- Li2CdGeS4 (Pmn21): PBE0 cell parameter a 7.771 Å, cell length b 6.859 Å, unit-cell edge length c 6.401 Å [expt.: a = 7.737, b = 6.85, c = 6.369 Å (296 K, diffraction, on the paper's own axes)]
- rock-salt calcium oxide, at the r2SCAN geometry: G0W0 from r2SCAN calculated Eg 6.66 eV [expt.: band gap 7.0 eV (NaCl type, approximate value)]
- K2Mg(CO3)2 (R-3m): optB88-vdW K0 65 GPa [expt.: bulk modulus 57 GPa (single crystal, synchrotron single-crystal XRD in a diamond-anvil cell)]
- Cs1 Cu1 S3 Zr1 (No. 63): r2SCAN+D4 E_form -1.50 eV/atom
- Be3Al2Si6O18 beryl: MS2 K0 185 GPa [expt.: bulk modulus 170 GPa (beryl, single crystal, isothermal, single-crystal XRD compression)]
- beta-cobalt aluminide: PET-OMat (a learned potential that was trained on PBE), at its own relaxed structure and not DFT's E_form -0.61 eV/atom [expt.: formation enthalpy -0.564 eV/atom (298 K)]
- CsYTe3O8 (R-3): HSE06, corrected for spin-orbit coupling E_form -1.67 eV/atom
- aragonite-type strontium carbonate: rev-vdW-DF2 calculated Eg^dir 4.43 eV